{"compound": "siderite (FeCO₃)", "space_group": "R3̄c, #167", "system": "[11̄00] axis strained uniaxially by +3%", "expt.": "unstrained FeCO3 (R-3c): volume = 9.77 Å³/atom (diffraction)", "method": "DFT-PBEsol", "mean atomic volume [Å3/atom]": 9}
{"compound": "orthorhombic Ir₃Cu₅", "space_group": "Cmm2, #35", "method": "PET-OMat-S (machine-learned potential)", "softest optical mode frequency at q = 0 (negative if unstable) [1/cm]": 59.54}
{"compound": "SrCdOTe", "space_group": "Cmcm", "method": "DFT-PBE", "theoretical bandgap energy [eV]": 0.3}
{"compound": "monoclinic Al₂B₃N₅", "space_group": "Cm, #8", "system": "-1.5% (001) biaxial strain", "method": "DFT-HSE06", "theoretical Eg (direct) [eV]": 4.355}
{"compound": "orthorhombic Au₂AgSn", "space_group": "Amm2, #38", "system": "[001] axis strained uniaxially by +4.5%", "method": "DFT-PBEsol", "remark": "doubtful", "strain energy [meV atom⁻¹]": 2.518}
{"compound": "SnSi2O6", "space_group": "C222", "system": "+1.5% biaxial strain in the (100) plane", "method": "PW91", "theoretical Eg (direct) [eV]": 2.986}
{"compound": "tetragonal HfO₂", "expt.": "HfO2 (phase not stated): smallest direct gap = 5.9 eV", "method": "WC", "theoretical Eg (direct) [eV]": 4.669}
{"compound": "ilmenite LiNbO₃", "system": "at 8 GPa", "expt.": "LiNbO3 (R3c) at ambient pressure: smallest direct gap = 4.12 eV (optical absorption)", "method": "HSE06@PBE", "theoretical Eg (direct) [eV]": 5.840}
{"compound": "SnPtSe4", "system": "sheet", "method": "DFT-PBE", "conduction band minimum below the vacuum level [eV]": 4.7}
{"compound": "θ-Al2O3", "space_group": "C2/m", "system": "+1% uniaxial strain along [010], other dimensions held", "method": "DFT-PBE", "softest optical mode frequency at q = 0 (negative if unstable) [1/cm]": 191.1}
{"compound": "monoclinic MgZn₃Se₄", "space_group": "Cm, #8", "method": "SCAN", "directionally averaged hole effective mass (harmonic mean) [m_0]": 0.388}
{"compound": "tetragonal LaAgSb₂", "space_group": "P4/nmm, #129", "method": "SevenNet-l3i5 (machine-learned potential)", "E_f [eV/atom]": -0.8}
{"compound": "monoclinic LiScN₂I₂", "space_group": "P2₁/c, #14", "method": "optB86b-vdW", "remark": "doubtful: it includes the strain energy of another functional's geometry", "E_f [eV/atom]": -0.9}
{"compound": "hexagonal MoSeTe", "space_group": "P6̄m2, #187", "system": "-1% (0001) biaxial strain", "method": "rev-vdW-DF2", "remark": "without LO-TO splitting", "highest Γ-point phonon frequency [1/cm]": 334}
{"compound": "rhombohedral ScIn₂GaO₆", "space_group": "R3, #146", "system": "+1.5% (0001) biaxial strain", "method": "DFT-PBE", "directionally averaged hole effective mass (harmonic mean) [m_0]": 1.742}
{"compound": "BaSnZr2O6", "space_group": "Pmm2", "system": "-3.6% biaxial strain in the (010) plane", "method": "MACE-MPA-0 (machine-learned potential)", "strain energy [meV atom⁻¹]": 34.75, "mean biaxial stress (tension positive) [GPa]": -10.65}